| Formula | Symmetry | System | Functional | Remark | Result | expt. |
|---|---|---|---|---|---|---|
| (001)-oriented ScRhAs surface | Pnma | slab thickness = 3.7 Å | r²SCAN | - | vacuum work function 3.11 eV | - |
| (11-20)-oriented MgSc2Pd4Sn surface | R-3m | slab thickness = 11.4 Å | HISS | - | mean density of states in a window of roughly ±0.2 eV centred on EF 0.346 states/eV per atom | - |
| Sb2SSe2 | R3m | 2D sheet, 1L | rVV10 | - | cleavage energy Ecl 0.42 J/m^2 | - |
| Cd3Hg3S4Se2 | P3m1 | v_S[0] (site 1 of 4), cell size N_atoms = 36 | LDA | - | calculated energy separation between the highest filled and lowest empty states 0.408 eV | - |
| InSb3STe5 | Cm | - | HISS | - | calculated min. direct gap 0.876 eV | - |
| L21 MnFe2Al | - | - | PBEsol | not the ground state | lattice parameter a 5.621 Å; ρ_calc 7.239 g/cm³; mean nearest-neighbour (NN) spacing 2.434 Å; shortest interatomic contact 2.434 Å | a = 5.84 Å (polycrystal, 295 K, X-ray diffraction) |
| MgSc2Ir | - | (110) thin film, thickness: approx. 9 Å, indexing: ordered cell | mBEEF | - | vacuum work function 3.67 eV | - |
| Sc4Rh2CoPd | R-3m | B_i[0], supercell size: 32 atoms, reference: pure elements | PBEsol | - | ΔEf 1.10 eV | - |
| (100)-oriented Zn2SnGeAs4 surface | I-4 | slab thickness = 14.4 Å | HSEsol | doubtful: it includes the strain energy of another functional's geometry | E_surf 0.96 J/m^2 | - |
| WPt9Cu2 | P4/mmm | Ni_Cu, 1 in every 8 substituted | r2SCAN+rVV10 | - | mean density of states in a window of roughly ±0.4 eV centred on EF 0.867 states/eV per atom; degree of spin polarisation around EF -2.88 %; largest atomic spin magnetic moment 1.202 μB | - |
| V3Al | Fm-3m | (110) surface, 8.5 Å film | MS-PBEl | - | mean density of states in a window of roughly ±0.2 eV centred on EF 0.916 states/eV per atom | - |
| gahnite (ZnAl2O4) | - | Sn_Zn, 1 in every 8 substituted | HSE06 | - | calculated width of the largest electronic gap close to EF 3.357 eV; calculated energy separation between the highest filled and lowest empty states 2.726 eV | - |